DFT results

compound & space group & case & experiment & method & remark & result \\
\hline
Co2O3 & Cm & - & - & r2SCAN+U+rVV10 & - & V/N 10.2 Å³ per atom \\
Mg2Pt2Sc2O9 & P-3c1 & - & - & HSE06 & - & theoretical lowest direct bandgap 4.02 eV; crystallographic density Dx 6.75 g cm⁻³; energy relative to competing phases 80 meV/atom \\
BaSc2ZrS6 & C2/m & neutral missing S atom, S-rich & - & r2SCAN+rVV10 & - & formation enthalpy 4.36 eV \\
La4O4TeSe & P-3m1 & - & - & r²SCAN & - & theoretical electronic band gap 1.57 eV \\
Ba5Pt2Ga2O5 & I4/mmm & - & - & GGA-PBEsol & - & bulk modulus 88 GPa \\
Ba2PbTiO6 & Fm-3m & - & - & r2SCAN+rVV10 & - & bulk modulus 156 GPa \\
Mg3Ni5Pt & P6322 & (0001)-oriented surface & - & r²SCAN & - & surface energy 1.77 J m⁻² \\
PbCoMnF6 & R3 & (11-23)-oriented surface & - & r²SCAN & - & surface energy 0.46 J m⁻² \\
LuNiGe & Pnma & (101)-oriented surface & - & r²SCAN & - & molecular CH4 adsorption energy (DFT, r2SCAN) -0.26 eV \\
Ti5Fe2Ru8Sn2Si3 & I4/mmm & - & - & HSE06 & - & theoretical electronic band gap 0.00 eV \\
BaTa16Re6As4 & P4/mmm & - & - & r2SCAN+rVV10 & - & net magnetization 0.00 μB/atom \\
Ba3Cu2Se2F4 & I4/mmm & - & - & HSE06 & - & theoretical lowest direct bandgap 2.72 eV; bandgap calculated with spin–orbit coupling (SOC) 2.64 eV; crystallographic density Dx 5.70 g cm⁻³; energy relative to competing phases 4 meV/atom \\
RbOs(PO4)2 & C2/m & - & - & r²SCAN & - & particle elongation (Gibbs–Wulff construction) 1.14; flatness of the equilibrium crystal habit 2.38; area fraction of the dominant facet family in the Wulff shape 55 %; mean surface energy of the equilibrium morphology 0.53 J m⁻²; energy of formation for a particle 5 nanometres in size -1.935 eV/atom \\
SiSeS & P21/c & - & - & optB86b-vdW & - & interlayer sliding barrier 1.59 meV Å⁻²; interlayer slip barrier (harder-to-shear interface if there are two) 1.59 meV Å⁻² \\
SnB3O6 & Pa-3 & - & - & r²SCAN & with most of the surface rearranged & mean surface energy of the equilibrium morphology 0.30 J m⁻²; area fraction of the dominant facet family in the Wulff shape 100 %; flatness of the equilibrium crystal habit 1; particle elongation (Gibbs–Wulff construction) 1; sphericity of the equilibrium crystal shape 0.85; energy of formation for a particle 5 nanometres in size -2.201 eV/atom \\
Tl2BaO2 & R-3m & - & - & HSE06 & - & theoretical electronic band gap 2.37 eV \\
Sc3Cu5 & P4/mmm & (104)-oriented surface & - & r²SCAN & - & vacuum work function 3.75 eV \\
MnP-type PdSi & Pnma & (012) surface & - & r2SCAN+rVV10 & - & surface energy 1.52 J m⁻² \\
Cs3RbPtTe & Pmn21 & - & - & HSE06 & - & theoretical electronic band gap 2.65 eV \\
Lu2SiO5 & P21/c & - & Lu2SiO5 (C2/c): optical gap = 6.6 eV (8 K) & HSE06 & - & theoretical electronic band gap 6.42 eV \\
CuZn19SnGe19N40 & P1 & neutral missing N atom, N-rich & - & r²SCAN & - & formation enthalpy 0.61 eV \\
Mn2Co2NiRhSn2 & P-4m2 & - & - & r²SCAN & - & crystallographic density Dx 9.28 g cm⁻³; energy relative to competing phases -1 meV/atom; cohesive energy of the solid 4.36 eV/atom; density of states at the Fermi energy 0.20 per eV per atom \\
BaLu2Sn2Se & Pmmn & - & - & r2SCAN+rVV10 & - & modulus of elasticity in shear 28 GPa; elastic modulus (E) 73 GPa \\
BaSrTi2O6 & P4/mmm & (100)-oriented surface & - & r²SCAN & - & surface energy 1.18 J m⁻² \\